Computed values

Calculations on PuGa<sub>2</sub> (P6/mmm, no. 191) with rev-vdW-DF2 yield a density of electronic states g(E) within roughly 0.2 eV on either side of the Fermi level of 1.907 states/eV per atom, a Fermi velocity averaged over the Fermi surface of 1.501 10⁵ m/s, a spin polarization near the Fermi level of 67.14 % and a largest local spin magnetic moment μ<sub>spin</sub> of 5.226 μ_B.
Calculations on ZnNi<sub>5</sub> (Cmmm, no. 65) (on the lattice of MgNi5) with HSE yield a calculated band gap of 0.00 eV.
Calculations on vacancy-ordered double perovskite Cs2TeCl6 (Fm-3m) with CHGNet 0.3.0 (machine-learned potential) yield a G<sub>VRH</sub> of 2.24 GPa, a Hill-averaged Young's modulus of 6.07 GPa, an elastic constant C<sub>11</sub> of 10.08 GPa, an elastic constant C<sub>12</sub> of 5.47 GPa, an elastic constant C<sub>44</sub> of 2.19 GPa and a Hill-averaged Poisson ratio of 0.356.
With r²SCAN, we obtain for BaCa<sub>2</sub>NP (P4/mmm, no. 123) (remark: doubtful) a cell parameter along the c axis of 5.338 Å.
With PET-OMat-S (machine-learned potential), we obtain for Ag<sub>2</sub>In<sub>2</sub>S<sub>3</sub>Te (C2, no. 5) a lowest Γ-point phonon frequency excluding acoustic modes (imaginary reported as negative) of 30.00 cm⁻¹.
Experimentally, YTaN2O (alloy, Pnma) has a band gap of 2.1 eV (diffuse reflectance). Calculations on YTaN<sub>2</sub>O (P4mm, no. 99) with WC (remark: doubtful: it relaxed to a cell whose proportions differ from the given one's by over 8%) yield a calculated band gap of 0.86 eV.
Calculations on 27H-silicon carbide (P3m1, no. 156) (+0.5% uniaxial strain along [11-20]) with r²SCAN yield a total energy per atom referenced to zero strain of 0.396 meV atom⁻¹ and a stress along the uniaxial loading direction (positive for tension) of 2.455 GPa.
With DFT-LDA, we obtain for C<sub>4</sub>Br<sub>4</sub>S<sub>3</sub> (P-1, no. 2) (remark: doubtful) a hole effective mass (harmonic mean over directions) of 2.738 m0.
With DFT-LDA, we obtain for Pb<sub>2</sub>Cd<sub>3</sub>S<sub>4</sub>Se (R3m, no. 160) a hole effective mass (harmonic mean over directions) of 0.383 m0.
Calculations on Au<sub>5</sub>Zn<sub>4</sub>Pb (P4/mmm, no. 123) with LAK yield a density of electronic states g(E) within roughly 0.2 eV on either side of the Fermi level of 0.263 states/eV per atom.
Calculations on Hf4Pd (I4/mmm) with MACE-MPA-0 (machine-learned potential) yield a formation energy per atom of -0.29 eV atom⁻¹.
With r²SCAN, we obtain for Rb<sub>2</sub>MnBr<sub>4</sub> (Fmmm, no. 69) (+1% uniaxial strain along [001]) a longest Br bond length in the first coordination shell of 2.692 Å and a mean lateral strain ε<sub>lat</sub> of -0.258 %.
With GGA-PBEsol, we obtain for PbHfSiO<sub>5</sub> (C2/c, no. 15) (+0.75% biaxial strain in the (100) plane) (remark: doubtful) an average electron effective mass of 1.39 m0.
Calculations on Sn<sub>3</sub>Ge<sub>2</sub>Si<sub>7</sub> (Cm, no. 8) (+1.2% uniaxial strain along [001]) with GGA-PBEsol yield a density of electronic states g(E) within roughly 0.4 eV on either side of the Fermi level of 0.140 states/eV per atom, a total energy per atom referenced to zero strain of 0.757 meV atom⁻¹ and a stress along the uniaxial loading direction (positive for tension) of 0.795 GPa.
With r²SCAN, we obtain for Ca4Ni4Si3Ge (R3) (on the lattice of Ca4Pt4Si3Ge) a density of electronic states g(E) within roughly 0.4 eV on either side of the Fermi level of 0.389 states/eV per atom.
With PET-OMAD-S (machine-learned potential), we obtain for ZrHfPd<sub>2</sub>Si<sub>4</sub> (Pm, no. 6) a volume of 15.8 A^3/atom.
With r²SCAN, we obtain for Sn<sub>3</sub>Ge<sub>2</sub>Si (P3m1, no. 156) (+1.5% biaxial strain in the (0001) plane, other dimensions held) a density of electronic states g(E) within roughly 0.4 eV on either side of the Fermi level of 0.112 states/eV per atom, a total energy per atom referenced to zero strain of 4.674 meV atom⁻¹ and an avg. in-plane stress (+ = tension) of 1.818 GPa.
Calculations on Mg<sub>2</sub>STe (Cm, no. 8) with HSE yield a ΔE relative to the I-42d configuration of 40.93 meV atom⁻¹.
With PBEsol+DMFT, we obtain for Pd<sub>5</sub>Ni<sub>4</sub> (Immm, no. 71) (-2% uniaxial strain along [100]) a largest paramagnetic-state d-shell local moment at long times of 0.699 μ_B, a largest instantaneous d-shell moment m<sub>inst</sub> of 1.057 μ_B and a quasiparticle mass enhancement of 2.592.
Calculations on In<sub>2</sub>PbZnCl<sub>6</sub> (R-3, no. 148) with MACE-MPA-0 (machine-learned potential) yield a formation energy per atom of -1.09 eV atom⁻¹.
Calculations on BiGaO<sub>2</sub>S (P4mm, no. 99) with DFT-LDA yield a lowest Γ-point phonon frequency excluding acoustic modes (imaginary reported as negative) of 119.1 cm⁻¹.
Calculations on Sc<sub>2</sub>CrNi<sub>9</sub> (P4/mmm, no. 123) (+1.5% uniaxial strain along [001]) with PBEsol+SOC yield a net magnetization of 0.07 μB/atom.
Calculations on Cd<sub>2</sub>In<sub>2</sub>O<sub>5</sub> (R3m, no. 160) with r²SCAN yield a formation energy per atom of -1.51 eV atom⁻¹.
With GGA-PBEsol, we obtain for NbSbTe (P4/nmm) (on the lattice of PuSbTe) a density of electronic states g(E) within roughly 0.2 eV on either side of the Fermi level of 1.072 states/eV per atom.